First-principles data

MACE-MPA-0 (machine-learned potential) predicts that a neutral interstitial H atom in Al₂Ni (#164) (Ni-rich case, periodic cell with 27 atoms) has a defect formation energy of 0.3 eV.

DFT (LDA) gives the (112̄0) Ni₂SiTeY₂ surface (#160) (6.4 Å thick layer) a mean distance to the nearest neighbour of 2.465 Å, a distance between the film's outermost nuclei of 4.765 Å and a shortest distance between two atoms of 2.336 Å.

PW91 gives the (100) GePt₂Si surface (#31) (7.3 Å thick layer) a work function of 4.7 eV.

hybrid DFT (HSE06) gives a neutral Ga-on-Al antisite in GaAlN2 (R-3m) (32-atom cell) a calculated widest gap near the Fermi level of 3.123 eV and a calculated gap between filled and empty levels of 3.123 eV.

DFT (LDA) predicts that O on the C site in CFe₄ (#221) (dopant: O, 25%) has a largest spin moment on one atom of 2.742 μB.

DFT-PBE gives Nb on the Sn site (3-fold site) in CGeSn₂ (#160) (1 of 14 replaced) (remark: doubtful: it includes the strain energy of another functional's geometry) a substitution energy of 0.0 eV.

DFT-PBEsol predicts that the (101̄0) AlNW₂ surface (#194) (7.4 Å thick layer) has a work function of 3.9 eV.

r²SCAN+D3(BJ)-ATM gives MgZnAl4O8 (F-43m) an energy of formation of -3.1 eV/atom.

LDA (VWN) predicts that the (001) AuInSn surface (#12) (11.6 Å thick layer) has a density of states within about 0.2 eV of the Fermi level of 0.455 states/eV per atom.

DFT (r2SCAN) predicts that Nb on the Ti site in Se₄SnTi (#164) ((0001)-oriented, in-plane biaxial strain of +1%, 1 of 4 sites doped) has a density of states within about 0.4 eV of the Fermi level of 0.249 states/eV per atom.

SevenNet-0+D3(BJ) (machine-learned potential) predicts that GeSe₆Sn₂ (#162) has an energy of formation of -0.4 eV/atom.

DFT (r2SCAN) predicts that RhAsI (P3m1) has a density of states within about 0.2 eV of the Fermi level of 0.470 states/eV per atom and a mean Fermi velocity of 5.127 10⁵ m/s.

DFT-PBE gives W on the Hf site in rocksalt hafnium(III) nitride (dopant: W, 12.5%) a density of states within about 0.4 eV of the Fermi level of 0.315 states/eV per atom.

PBE+D3(BJ) predicts that ClF₇I₃Sb (#1) has an energy of formation of -1.6 eV/atom.

revPBE predicts that A15 SnTa₃ (remark: doubtful) has a density of states within about 0.4 eV of the Fermi level of 0.910 states/eV per atom.

DFT-PBEsol predicts that a neutral Se-on-Pb antisite (site 6 of 6) in Pb6SSe3Te2 (Pm) (24-atom cell) has a mean outward shift of the defect site's first shell of neighbours of -0.086 Å and a largest shift of a host atom of 0.413 Å.

PW91 predicts that a neutral Si vacancy defect (site 3 of 15) in GeSi₁₅ (#8) (Si-rich case, periodic cell with 48 atoms) (remark: doubtful: it includes the strain energy of another functional's geometry) has a defect formation energy of 3.5 eV.

DFT (r2SCAN) predicts that a neutral Mg antisite on the I site in a sheet of magnesium diiodide (cell size N_atoms = 36) has a net spin moment of the cell of 1 μB and a largest spin moment on one atom of 0.249 μB.

WC predicts that As₂HfMo (#44) has a density of states within about 0.4 eV of the Fermi level of 0.278 states/eV per atom.

HSE06@PBE gives a two-dimensional structure of SSeSn (#156) (1-layer-thick film) (remark: doubtful) an ionization energy of 6.4 eV.

SevenNet-l3i5 (machine-learned potential) predicts that Cs2CdF4 (I4/mmm) has a bulk modulus of 31 GPa.

MACE-MPA-0 (machine-learned potential) predicts that GdSc4In3O12 (P3m1) has an energy of formation of -2.8 eV/atom.

DFT (LDA) predicts that O₅RuW (#38) (remark: doubtful: it includes the strain energy of another functional's geometry) has an energy of formation of -1.9 eV/atom.

HSE06@PBE predicts that GeO₄Si (#9) has a calculated smallest direct gap of 6.231 eV.

SevenNet-l3i5+D3(BJ) (machine-learned potential) gives Mo₂S₆W (#8) a volume of 17 Å³/atom.

DFT-PBE predicts that the (110) gold surface (10.1 Å thick layer) has a work function of 5.0 eV. Experiment gives the (110) surface of Au (Fm-3m) a work function of 5.2 eV (fcc, single crystal, (110) face).

PET-OMat-S (machine-learned potential) predicts that rocksalt columbium carbide has a volume of 11 Å³/atom. As measured, it has a volume of 11.16 Å³/atom (diffraction).

PET-OMAD-S (machine-learned potential) predicts that Au₂Sc (#139) has a volume of 18 Å³/atom.

DFT-PBEsol predicts that the (010) Ge₃Pd₅Pt surface (#38) (17.3 Å thick layer) has a density of states within about 0.2 eV of the Fermi level of 0.265 states/eV per atom.

DFT (LDA) gives the (11-20) surface of InAlO3 (R3m) (8.1 Å film) an ionization energy of 6.8 eV.

DFT (LDA) predicts that the (110) surface of beta-Sn (I41/amd) (10.3 Å film) (remark: doubtful: it includes the strain energy of another functional's geometry) has a surface energy of 0.7 J/m2. In the lab, Sn (I41/amd) shows a mean surface energy of 0.685 J/m² (at the melting point).

DFT-PBE predicts that a two-dimensional structure of RhS₄Ta has an energy of formation of -0.8 eV/atom.